PET-MAD-S 1.6 (machine-learned potential) gives C7NbTa6 (R-3m) (under biaxial strain of +2% in the (0001) plane) a mean atomic volume of 11.3 Å^3/atom.
DFT (r2SCAN) gives lanthanum niobate (P-4m2) a mean atomic volume of 12.6 Å^3/atom. In the lab, LaNbO4 (C2/c) shows a volume of 13.85 Å³/atom (diffraction).
PBE+U gives Ca4GdGe2Si (I4/mcm) a mean atomic volume of 27.1 Å^3/atom.
PET-OMat-S (machine-learned potential) predicts that SnWO5 (Pmn21) (+3% uniaxial strain along [100]) (remark: doubtful) has a mean atomic volume of 14.7 Å^3/atom.
PET-OMat-S (machine-learned potential) predicts that AlN3ScY (Imm2) has a mean atomic volume of 11.7 Å^3/atom.
DFT (r2SCAN) predicts that K3O8Ta (I-42m) (under biaxial strain of -0.8% in the (001) plane) has a mean atomic volume of 14.8 Å^3/atom.
SCAN predicts that yttrium dialuminide (Fd-3m) has a mean atomic volume of 20.2 Å^3/atom.
DFT-PBE gives TiFeO3 (R3m) a mean atomic volume of 14.1 Å^3/atom. Measurements on TiFeO3 (R-3) find a volume of 10.53 Å³/atom (diffraction).
DFT (r2SCAN) predicts that magnesium metagermanate (Cm) has a mean atomic volume of 10.7 Å^3/atom. In the lab, MgGeO3 (C2/c) shows a volume of 10.88 Å³/atom (293 K, diffraction).
PBE+D3(BJ) gives NbSSe (P-3m1) a mean atomic volume of 19.9 Å^3/atom.
GFN1-xTB (tight binding) gives AsGa2P (P3m1) (under biaxial strain of -3% in the (0001) plane) a mean atomic volume of 22.1 Å^3/atom.
DFT-PBE gives Bi2HgSn (R3m) a mean atomic volume of 40.1 Å^3/atom.